Calculated properties

Calculations on KLiS [F-43m] with vdW-DF2 yield a volume of 27 Å3/atom.

With DFT-PBEsol, we obtain for the gallium aluminum nitride GaAlN2 [#123] (at a pressure of 20 GPa) a volume of 8 Å3/atom.

As measured, unstrained AlSb (F-43m) has a volume of 28.86 Å³/atom (diffraction). With PET-OMat-S (machine-learned potential), we obtain for B3 AlSb (+4.5% biaxial strain parallel to (001)) a volume of 31 Å3/atom.

When Pt (Fm-3m) is measured, the volume is 15.09 Å³/atom (diffraction). Calculations on fcc Pt with GFN1-xTB (tight binding) yield a volume of 17 Å3/atom.

As measured, HgSe (F-43m) has a volume of 27.98 Å³/atom (diffraction). Calculations on zincblende HgSe [#216] with rSCAN yield a volume of 30 Å3/atom.

With SevenNet-l3i5 (machine-learned potential), we obtain for Al1 C1 Mo2 [#187] a volume of 13 Å3/atom.

As measured, unstrained Mg3Sb2 (P-3m1) has a volume of 26.18 Å³/atom (diffraction). With DFT-PBE, we obtain for α-Mg3Sb2 (+3% biaxial strain parallel to (0001)) a volume of 28 Å3/atom.

Experimentally, Nb3Os (Pm-3n) has a volume of 16.93 Å³/atom (diffraction). With DFT-PBE, we obtain for A15 Nb3Os [Pm-3n] a volume of 17 Å3/atom.

With PET-MAD-S 1.6 (machine-learned potential), we obtain for the potassium magnesium iodide K2MgI4 [#139] a volume of 42 Å3/atom.

With PET-OMat-S (machine-learned potential), we obtain for Na3LiCl4 [Pm-3m] a volume of 22 Å3/atom.

With DFT (LDA), we obtain for the nickel cobalt silicide NiCoSi2 [#123] a volume of 10 Å3/atom.

Experiment gives unstrained Ti (P63/mmc) a volume of 17.66 Å³/atom (diffraction). Calculations on hcp Ti (+1.6% biaxial strain parallel to (0001)) with GFN1-xTB (tight binding) yield a volume of 19 Å3/atom.

In experiments on AuIn2 (Fm-3m), the volume is 22.91 Å³/atom (diffraction). With SevenNet-0 (machine-learned potential), we obtain for blue gold (AuIn2) a volume of 25 Å3/atom.

As measured, unstrained Na2Se (Fm-3m) has a volume of 26.31 Å³/atom (diffraction). With DFT-PBEsol, we obtain for antifluorite Na2Se (+1% biaxial strain parallel to (110)) a volume of 26 Å3/atom.

Calculations on the lanthanum yttrium oxide LaYO3 [#187] with PET-OMAD-S (machine-learned potential) yield a volume of 21 Å3/atom.

Experimentally, unstrained NiSi2 (Fm-3m) has a volume of 13.17 Å³/atom (diffraction). With DFT-PBEsol, we obtain for fluorite-type NiSi2 (-2.25% uniaxial strain parallel to [001]) a volume of 13 Å3/atom.

Experimentally, CaS (Fm-3m) has a volume of 23.03 Å³/atom (diffraction). With DFT-PBEsol, we obtain for oldhamite (CaS) a volume of 22 Å3/atom.

In the lab, SrS (Fm-3m) at ambient pressure shows a volume of 27.27 Å³/atom (diffraction). With PET-OMAD-S (machine-learned potential), we obtain for rocksalt SrS [#225] (at a pressure of 2 GPa) a volume of 26 Å3/atom.

Calculations on CsCl-type RuSi [#221] with DFT (LDA) yield a volume of 12 Å3/atom.

In experiments on unstrained ZrAs (P63/mmc), the volume is 20.16 Å³/atom (diffraction). With DFT-PBEsol, we obtain for TiP-type ZrAs [P63/mmc] (+2% biaxial strain in the (0001) plane) a volume of 20 Å3/atom.

With rigid-ion Morse (force field), we obtain for the magnesium zinc oxide MgZn2O3 [#139] (-0.75% uniaxial strain parallel to [001]) a volume of 9 Å3/atom.

Experiment gives unstrained SnCu (P63/mmc) a volume of 19.33 Å³/atom (diffraction). Calculations on NiAs-type SnCu [P63/mmc] (-1% uniaxial strain along [0001]) with PW91 yield a volume of 19 Å3/atom.

With DFT-PBEsol, we obtain for the Cu-Mo-Ru compound Cu2MoRu [#123] a volume of 13 Å3/atom.

Calculations on In2 P1 Sb1 [#160] with PET-OMAD-S (machine-learned potential) yield a volume of 30 Å3/atom.